[TM] LaPt4Pd (space group F-43m): average volume per atom = 18 Å3/atom
[DFT-LDA] HgF (space group I4/mmm), at 2 GPa (remark: doubtful: it relaxed to a cell whose proportions differ from the given one's by over 8%): average volume per atom = 16 Å3/atom [experimental value: HgF (I4/mmm) at ambient pressure: volume = 18.25 Å³/atom (diffraction)]
[DD-r²SCANH] Se (space group Cmcm): theoretical bandgap energy = 1.4 eV [experimental value: Se (trigonal): band gap = 1.8 eV (300 K, direct)]
[DFT (PBEsol)] Fe2P-type Pd2Ge, +1.8% shear strain between [0001] and [11-20]: lowest zone-center optical phonon frequency (negative if imaginary) = 61.37 cm⁻¹
[PET-OMat-S (machine-learned potential)] LaPdCuZn (space group R3m), -2.4% biaxial strain in the (11-20) plane: E(ε) − E(0) = 8.555 meV per atom, mean in-plane stress (negative in compression) = -2.917 GPa
[optPBE-vdW] Sc2Se3 (space group R-3m): electron effective mass m* = 0.67 m0
[HSE06 hybrid DFT] K2EuCdBiSb (space group I212121): average volume per atom = 38 Å3/atom
[DFT-LDA] AlSiP (space group Cm): theoretical bandgap energy = 1.0 eV
[DFT-LDA] HfTaAg (space group P4/nmm): N(E) within ~0.2 eV of EF = 0.792 states/eV per atom
[PET-OMat-S (machine-learned potential)] Mg2AlSi (space group Amm2) (remark: without LO-TO splitting): highest-frequency Γ mode without LO–TO splitting = 380 cm⁻¹
[r2SCAN meta-GGA] VTi2SiC4 (space group P3m1), -1.5% uniaxial strain along [11-20]: average lateral strain = 0.424 %
[CHGNet 0.3.0 (machine-learned potential)] AlBNP (space group Pmm2), -3% biaxial strain in the (010) plane, other dimensions held (remark: doubtful: it relaxed to a cell whose proportions differ from the given one's by over 8%): E(ε) − E(0) = 16.85 meV per atom, mean in-plane stress (negative in compression) = -8.165 GPa
[r²SCAN+D3(BJ)] double perovskite Ba2LuBiO6: static relative permittivity = 29
[PBE0] BiTlF6 (space group R-3), +1.2% biaxial strain in the (10-10) plane: theoretical Eg (direct) = 5.046 eV
[DFT (PBEsol)] SrB2C2 (space group I4/mcm): lattice thermal conductivity at 300 K, averaged over x, y and z = 31.68 W/(m·K), phonon thermal conductivity perpendicular to the c-axis at 300 K = 41.58 W/(m·K), phonon thermal conductivity along the c-axis at 300 K = 11.88 W/(m·K), mean κ_lat of the monoisotopic crystal at T = 300 K = 34.62 W/(m·K)
[PET-MAD-S 1.6 (machine-learned potential)] YZrCu2Ge2 (space group P-6m2): ΔEf = -0.7 eV/atom